- NbRuCo (space group P63/mmc), (11-20) surface, 8.4 Å film: r2SCAN meta-GGA surface energy σ 2.64 J/m²
- Ni8Sn2Sb (space group Immm), (001) surface plane, 16.4 Å film: DFT (PBEsol) surface energy σ 2.07 J/m²
- Ti2Ru3Sb2 (space group R3m), (11-20) surface, 4.4 Å film: r2SCAN meta-GGA surface energy σ 1.67 J/m²
- SnGeTe2 (space group Cm), (010) surface plane, 10.7 Å film: SevenNet-l3i5 (machine-learned potential) surface energy σ 0.33 J/m²
- Hf3Zr2N4 (space group C2/m), (110) surface plane, 12.1 Å film: DFT (PBEsol) surface energy σ 2.84 J/m²
- Sr3RhN3 (space group P63/m), (0001) surface plane, 13.1 Å film: r2SCAN+SOC surface energy σ 0.76 J/m²
- MnP-type iridium monosilicide (space group Pnma), (110) surface plane, 7.0 Å film: r2SCAN meta-GGA surface energy σ 2.22 J/m²
- Nb3Ru (space group Cmcm), (001) surface plane, 6.8 Å film: DFT-LDA (remark: doubtful: it includes the strain energy of another functional's geometry) surface energy σ 2.90 J/m²
- body-centered cubic elemental sodium, (111) surface plane, 19.3 Å film: HSE06 hybrid DFT (remark: doubtful: it includes the strain energy of another functional's geometry) surface energy σ 0.29 J/m² [measured: Na (Im-3m): mean surface energy = 0.234 J/m² (estimated from the liquid's surface energy at the melting point)]
- RhNiP (space group P4/nmm), (100) surface plane, 8.7 Å film: MACE-MPA-0 (machine-learned potential) surface energy σ 1.62 J/m²
- CdHg2SSe2 (space group Cmc21), (100) surface plane, 6.4 Å film: Stillinger-Weber (force field) surface energy σ 0.55 J/m²
- Sc8C2O (space group C2/m), (110) surface plane, 5.6 Å film: HSE06 hybrid DFT (remark: doubtful: it includes the strain energy of another functional's geometry) surface energy σ 1.41 J/m²
- ScFe6Ge6 (space group P6/mmm), (10-11) surface, 7.5 Å film: MACE-MPA-0 (machine-learned potential) (remark: not the ground state) surface energy σ 1.43 J/m²
- Hf2TiSiC4 (space group P3m1), (11-20) surface plane, 8.5 Å film: DFT (PBEsol) surface energy σ 1.70 J/m²
- Cu3Sn (space group Pm-3m), (111) surface plane, 6.6 Å film: DFT (PBEsol) surface energy σ 0.91 J/m²
- ZrPd2Al5 (space group I4/mmm), (100) surface plane, 4.1 Å film: BEEF-vdW (remark: doubtful: it includes the strain energy of another functional's geometry) surface energy σ 1.65 J/m²
- Fe4ZnGa (space group C2/m), (110) surface plane, 7.0 Å film: HISS (remark: doubtful: it includes the strain energy of another functional's geometry) surface energy σ 1.11 J/m²
- Mn2Ga5 (space group P4/mbm), (100) surface, 8.7 Å film: DFT (PBEsol) surface energy σ 1.36 J/m²
- ZrIr2Zn (space group Fm-3m), (110) surface plane, 4.4 Å film: r2SCAN meta-GGA surface energy σ 1.92 J/m²
- HfTaC2 (space group P4/nmm), (110) surface plane, 9.0 Å film: r2SCAN meta-GGA surface energy σ 1.63 J/m²
- Ni3Ga2Al (space group P4/mmm), (110) surface, 4.0 Å film: DFT (PBEsol) surface energy σ 1.52 J/m²
- Mg2Y6C (space group C2/m), (001) surface, 22.7 Å film: DFT (PBEsol) surface energy σ 1.01 J/m²
- SrMg2SnSi (space group I4mm), (100) surface plane, 4.6 Å film: r2SCAN+D3(BJ)-ATM+SOC surface energy σ 0.93 J/m²
- Y3NiIn5 (space group P-62m), (10-10) surface, 6.4 Å film: HSE06 hybrid DFT (remark: doubtful: it includes the strain energy of another functional's geometry) surface energy σ 1.08 J/m²